1. Ba3Y4O9 in R3: TASK calculated band gap 5.80 eV; vs experiment: band gap 5.59 eV (powder, diffuse reflectance)
2. tetragonal tantalum dioxyfluoride in No. 123: HSE06 calculated band gap 3.07 eV; vs experiment: TaO2F (Pm-3m): optical gap 4.1 eV (powder, diffuse reflectance)
3. half-Heusler MnPtBi: GGA-PBE calculated band gap 0.00 eV
4. wurtzite aluminum arsenide: HSE06+D3 calculated band gap 2.38 eV; vs experiment: AlAs (F-43m): band gap 2.13 eV (indirect)
5. monoclinic Re2PI3 in No. 4: r²SCAN+rVV10 calculated band gap 0.47 eV
6. β-gallium(II) telluride: HSE06 calculated band gap 0.90 eV; vs experiment: GaTe (P63/mmc): smallest direct gap 1.45 eV (film, optical transmission)
7. rhombohedral SrPbSe2 in No. 166: r²SCAN+rVV10 calculated band gap 1.85 eV
8. hexagonal Ti5Nb5Ge6 in No. 174: r²SCAN calculated band gap 0.00 eV
9. trigonal CaTbAl4 in No. 164: BEEF-vdW (remark: 4f levels left out) calculated band gap 0.00 eV
10. YBi2O4Cl in P4/mmm, start: r²SCAN: GW (G0W0@r²SCAN) calculated band gap 2.86 eV; vs experiment: optical gap 2.5 eV (from a Tauc plot that assumes an indirect gap, at an unstated temperature, by diffuse reflectance, on a powder)
11. orthorhombic LiTi2Ru3Si3 in No. 38: GGA-PBEsol calculated band gap 0.00 eV
12. monoclinic Li2PdF4 in No. 14: HSE06 calculated band gap 2.60 eV
13. hexagonal YbCuSb in No. 194: r²SCAN calculated band gap 0.00 eV
14. trigonal Co4Zn in No. 156: r²SCAN calculated band gap 0.00 eV
15. orthorhombic tantalum oxytrifluoride in No. 63: evGW0 calculated band gap 6.30 eV
16. hexagonal NdCuAl in No. 189: r²SCAN (remark: 4f levels left out) calculated band gap 0.00 eV
17. marcasite-type copper diselenide: r²SCAN calculated band gap 0.00 eV; vs experiment: CuSe2 (Pa-3): band gap 0 eV (a metal, no gap)
18. hexagonal Rh6AgGe4 in No. 187: r²SCAN calculated band gap 0.00 eV
19. NaAg2TaS4 in I-42m: HSE06 calculated band gap 2.68 eV
20. tetragonal lead tetrafluoride in No. 139: HSE06 calculated band gap 3.68 eV
21. cubic AgZnF3 in No. 221: HSE06 calculated band gap 3.79 eV
22. hexagonal barium zinc germanate in No. 173: HSE06 calculated band gap 4.89 eV
23. cubic Mg3ZnO4 in No. 221: an optimally tuned hybrid with spin-orbit coupling calculated band gap 5.70 eV
24. tetragonal NbPt5Si in No. 123: r²SCAN calculated band gap 0.00 eV
25. YBiO4 in C2/c: HSE06 calculated band gap 2.20 eV
26. Sr2MgNi2 in P4/mbm: r²SCAN calculated band gap 0.00 eV
27. triclinic Ac8(AsO3)7(AsO4) in No. 1: LDA calculated band gap 3.63 eV
28. tetragonal LuTcO5 in No. 82: HSE06 calculated band gap 0.49 eV
29. rhombohedral MgAl2Se4 in No. 166: HSE06+D3 calculated band gap 2.26 eV
30. TaGa4 in Im-3m: r²SCAN calculated band gap 0.00 eV
31. Cs2B9C2N7 in Amm2: r²SCAN calculated band gap 1.58 eV
32. trigonal zinc difluoride in No. 164: r²SCAN+rVV10 calculated band gap 4.63 eV; vs experiment: ZnF2 (P42/mnm): band gap 7.0 eV